crystal	symmetry	system	theory	remark	result	lab value
Ge1 Ti1	No. 187	-	r²SCAN	without LO-TO splitting	top zone-centre optical mode 350 cm⁻¹	-
Br6 Ti1 V1	No. 162	-	optPBE-vdW	-	E_f -1.4 eV per atom	-
Nb2N (diniobium nitride)	No. 136	-	HSE06	-	density of states within about 0.2 eV of the Fermi energy 0.533 states/eV per atom	-
BaO2 (barium peroxide)	No. 12	-	r²SCAN	-	maximum zone-centre vibrational frequency of the computational cell 908.6 cm⁻¹	-
Cu1 Nb1 O3	No. 148	-	PBEsol	without LO-TO splitting	top zone-centre optical mode 667 cm⁻¹	-
Pb2 Pt3 Si1 Ti3	No. 156	-	SCAN+rVV10	-	E_f -0.9 eV per atom	-
H (hydrogen)	No. 139	at 3 GPa	HISS	-	calculated minimum direct energy gap 11.12 eV	H2 (solid, P63/mmc) at ambient pressure: band gap = 15.0 eV (solid molecular hydrogen)
TaP (tantalum phosphide)	No. 109	-	r²SCAN	-	cell length a 3.323 angstrom; cell parameter along the c axis 11.40 angstrom; ρ_calc 11.18 g cm⁻³; mean NN distance 2.525 angstrom	a = 3.317, c = 11.33 Å, density = 11.1 g/cm³
Ca1 Te6 Zn5	No. 162	-	HSE12	doubtful: the cell and its end members may not have kept one structure	energy of mixing ΔE_mix (reference states: CaTe and ZnTe, both in space group P63/mmc) 40.31 meV atom⁻¹	-
La5 Li1 S8	No. 82	-	r²SCAN	-	min. optical phonon freq. at Γ (imag. as negative) -40.81 cm⁻¹; average electronic part of the relative permittivity 6.886; orientationally averaged refractive index in the long-wavelength limit 2.624; birefringence (n_e − n_o) 0.024	-
Bi1 Ga1 S6 Sb2	No. 160	lattice parameters set to BiInSb2S6 values	HSE06+D3(BJ)	-	calculated band gap 0.9 eV	-
Ca2 Hf3 O8	No. 12	-	r²SCAN	doubtful	hole effective mass (harmonic mean over directions) 1.946 m0	-
Bi2 In1 S3 Sc6	No. 12	lattice parameters set to Sc6InGa2S3 values	r²SCAN	-	mean NN distance 2.619 angstrom; average Bi-site bond length (6 nearest neighbors) 2.986 angstrom	-
Hf2 Pt1 S2 Se2 Te2	No. 8	-	LDA	doubtful: it includes the strain energy of another functional's geometry	E_f -0.9 eV per atom	-
Au1 Pb1 Sb1	No. 216	-	HSE06	doubtful	density of states within about 0.4 eV of the Fermi energy 0.218 states/eV per atom	-
1T-VTe2	P-3m1	-4.5% biaxial strain in the (0001) plane, other dimensions held	HSE06+D3(BJ)	-	net magnetization 0.5 Bohr magnetons per atom	-